DFT (LDA) gives Cu$_2$CrSe$_4$ (space group #40) a net magnetization of 0.14 Bohr magnetons per atom.
DFT-r2SCAN gives a sheet of InSe an electron affinity χ of 4.27 eV.
DFT-PBEsol predicts that ordered RhAl$_{0.625}$Ga$_{0.375}$ (space group #1) (P1 order with 50% unlike pairs) has an E$_{form}$ of -0.82 eV/atom.
PET-MAD-S 1.6 (machine-learned potential) gives Ca$_4$RhAg$_3$ (space group #166) a lowest optical phonon frequency at Γ (imaginary shown as negative) of 54.09 cm-1.
r2SCAN+D3(BJ) predicts that Sn2S3Se (space group C2/m) (+2% biaxial strain in the (001) plane, other dimensions held) has a strain energy of 5.917 meV atom⁻¹ and an average in-plane stress (tensile positive) of 1.953 GPa.
DFT-r2SCAN predicts that YRuPO (space group P4/nmm) (+1% biaxial strain in the (001) plane, other dimensions held) has a near-Fermi-level density of states (DOS, window half-width ≈ 0.2 eV) of 0.286 states/eV per atom, a strain energy of 3.630 meV atom⁻¹ and an average in-plane stress (tensile positive) of 3.552 GPa.
DFT-r2SCAN predicts that Sr$_2$RhZn (space group #38) has an E$_{form}$ of -0.33 eV/atom.
DFT-PBEsol predicts that BaMn2As2 (space group I4/mmm) has a calculated energy gap of 0.00 eV. In experiments on it, the band gap is 0.86 eV (single crystal, infrared transmission).
DFT-HSE06 predicts that SnGe5Se3TeS2 (space group Cm) (remark: doubtful: it includes the strain energy of another functional's geometry) has an E$_{form}$ of -0.14 eV/atom.
RPA@r2SCAN gives SrNiCuSi (space group #160) an E$_{form}$ of -0.35 eV/atom.
DFT-HSE06 predicts that Co$_2$Ag$_3$Al$_3$ (space group #123) (at 7.5 GPa) has a near-Fermi-level density of states (DOS, window half-width ≈ 0.2 eV) of 0.247 states/eV per atom, a spin polarisation in the vicinity of the Fermi level of -12.60 % and a maximum local spin moment of 1.516 μ_B.
DFT-HSE06 gives Cs2CrBr6 (space group Fm-3m) (+3% uniaxial strain along [110]) a maximum local spin moment of 3.051 μ_B.